Computed values

According to DFT (LDA), hexagonal SrAuSi [P-6m2] has an electronic DOS in a window of about ±0.2 eV centered on the Fermi energy of 0.540 states/eV per atom and an avg. Fermi velocity vF of 5.460 10⁵ m/s.
At the PBEsol+DMFT level, L12-ordered PtFe3 shows a maximum long-time d-shell magnetic moment in the paramagnetic phase of 2.278 μ_B and a maximum instantaneous local moment of a d shell of 2.645 μ_B.
In experiments on ZnS (F-43m) at ambient pressure, the highest zone-centre phonon is 278 cm⁻¹ (at 16 K, by Raman scattering). According to DFT-r2SCAN, hexagonal zinc sulfide (ZnS) [P63mc] (pressure: 5 GPa) (remark: without LO-TO splitting) has a highest Γ-point phonon frequency of 366 cm-1.
At the SevenNet-l3i5+D3(BJ) (machine-learned potential) level, YFClI [R3m] shows a B0 of 24 GPa.
According to DFT-r2SCAN, cubic VGe [P213] (in the TaGe lattice) has an electrical resistivity at 300 K of 70.4 μΩ cm.
According to DFT (LDA), trigonal HfZrPtS6 [P3m1] ((0001) in-plane biaxial strain of +2.25%) has a ΔE vs. the undeformed cell of 11.69 meV/atom and a half-trace of the in-plane stress tensor (compression negative) of 4.155 GPa.
According to DFT-HSE06, tetragonal Mg2Sc2Ni [I4/mmm] (biaxially strained by +2% in the (001) plane, cell otherwise fixed) has a lowest q = 0 optical phonon frequency ν_opt (minus sign if imaginary) of 101.2 cm-1.
According to SCAN+rVV10, orthorhombic LaSbS2F2 [Pmn21] has a direction-averaged hole mass mh (harmonic mean) of 1.302 m₀.
At the DFT-HSE06 level, CaPdAuGa [R3m] (remark: doubtful: it includes the strain energy of another functional's geometry) shows a formation energy from the elements of -0.70 eV per atom.
According to DFT-HSE06, monoclinic Cu2ZnCdV2O8 [C2/m] ((001) in-plane biaxial strain of +1.5%) has a theoretical Eg of 2.41 eV.
In experiments on RuGe (P213), the band gap is 0.15 eV (B20 cubic, ceramic, electrical resistivity). According to rSCAN, FeSi-type RuGe has a theoretical Eg of 0.17 eV.
According to DFT-PBEsol, monoclinic Ba4Pb2BiAsSb2 [Pm] (remark: without LO-TO splitting) has a highest Γ-point phonon frequency of 168 cm-1.
At the DFT-r2SCAN level, cubic Mn3Al [Fm-3m] (remark: not the ground state; doubtful) shows an average volume per atom of 13.2 Å³/atom.
When BaF2 (Fm-3m) is measured, the density is 4.828 g/cm³ and a = 6.2 Å. At the DFT-r2SCAN level, cubic barium fluoride (C2/m starting geometry) shows a density of 4.899 g/cm^3, an average nearest-neighbor distance of 2.682 Å, an a of 6.195 Å and a minimum nearest-neighbour distance for Ba of 2.682 Å.
According to N12-SX, tetragonal Pt5InP [P4/mmm] has an electronic DOS in a window of about ±0.2 eV centered on the Fermi energy of 0.134 states/eV per atom.
According to DFT-PBEsol, tetragonal KAgPo [P4/nmm] has a formation energy from the elements of -0.45 eV per atom.
According to SevenNet-l3i5 (machine-learned potential), rhombohedral Mg2RhAl3 [R-3m] has a C44 of 43.49 GPa, a νH of 0.325, a longitudinal acoustic velocity (polycrystalline average) of 6.096 km s⁻¹, a polycrystalline transverse sound velocity of 3.104 km s⁻¹ and a Debye temperature ΘD from the average sound velocity of 402.7 K.
According to DD-r2SCANH, triclinic CuAg3Si2Se6 [P1] has a theoretical Eg of 1.71 eV.
According to DFT-r2SCAN, tetragonal NbZr4Zn3 [P4/mmm] has a theoretical Eg of 0.00 eV.
At the DFT-r2SCAN level, RbTlIn2Cl4 [P2/m] (+3.6% biaxial strain in the (010) plane) shows a d_max from In to its first coordination shell of 3.353 Å and an out-of-plane strain normal to (010) of -4.006 %.
At the DFT-r2SCAN level, orthorhombic Ba2CaF6 [Immm] shows a relative permittivity εr (electronic contribution, averaged over directions) of 2.267 and a direction-averaged n(0) of 1.506.
According to DFT-PBEsol, B1 magnesium selenide (pressure: 6 GPa) (remark: without LO-TO splitting) has a highest Γ-point phonon frequency of 235 cm-1.
At the PET-OMat-S (machine-learned potential) level, Ir5Si [Cmmm] shows a G_VRH of 117.8 GPa, an E_VRH of 312.9 GPa, a νH of 0.329, a longitudinal acoustic velocity (polycrystalline average) of 4.893 km s⁻¹, a polycrystalline transverse sound velocity of 2.472 km s⁻¹ and a Debye temperature ΘD from the average sound velocity of 340.7 K.
At the r2SCAN+SOC level, rhombohedral In4BAs5 [R3m] shows an electronic DOS in a window of about ±0.2 eV centered on the Fermi energy of 0.035 states/eV per atom.